Calculated properties

calcite-type FeBO3 (R-3c), +1.6% uniaxial strain along [0001]; MACE-MPA-0 (machine-learned potential) (remark: not the ground state); cell volume per atom: 9.4 Å3/atom; vs lab value: unstrained FeBO3 (R-3c): volume = 8.95 Å³/atom (diffraction)
Pb2TiRuO6 (I4/m, no. 87); PBE; cell volume per atom: 12.5 Å3/atom
Hf3N2 (R3m), -0.8% biaxial strain in the (10-10) plane; PBEsol; cell volume per atom: 13.5 Å3/atom
Sn2CGe (P63mc, no. 186), +1% (0001) biaxial strain; LDA; cell volume per atom: 21.1 Å3/atom
matlockite-type SrFCl (P4/nmm, no. 129); WC; cell volume per atom: 19.3 Å3/atom; vs lab value: volume = 19.74 Å³/atom (diffraction)
SrGaAlTe4 (I222); MACE-MPA-0 (machine-learned potential); cell volume per atom: 34.2 Å3/atom
Cs2AuInCl6 (Pmn21, no. 31), at 4 GPa; PET-OMat-S (machine-learned potential); cell volume per atom: 27.1 Å3/atom
ZrTi2NiSi4 (Pmm2, no. 25); r2SCAN; cell volume per atom: 14.9 Å3/atom
YScAlN3 (P3m1); SevenNet-0+D3(BJ) (machine-learned potential); cell volume per atom: 11.3 Å3/atom
LiGaTe2 (R3m); MACE-MPA-0 (machine-learned potential); cell volume per atom: 30.5 Å3/atom
Sc2O3 (R3m), -2.4% uniaxial strain along [11-20]; CHGNet 0.3.0 (machine-learned potential); cell volume per atom: 12.5 Å3/atom; vs lab value: unstrained Sc2O3 (Ia-3): volume = 11.96 Å³/atom (diffraction)
ScBa2BiO6 (P4/mmm, no. 123), +4.5% (001) biaxial strain; PET-OMat-S (machine-learned potential); cell volume per atom: 16.6 Å3/atom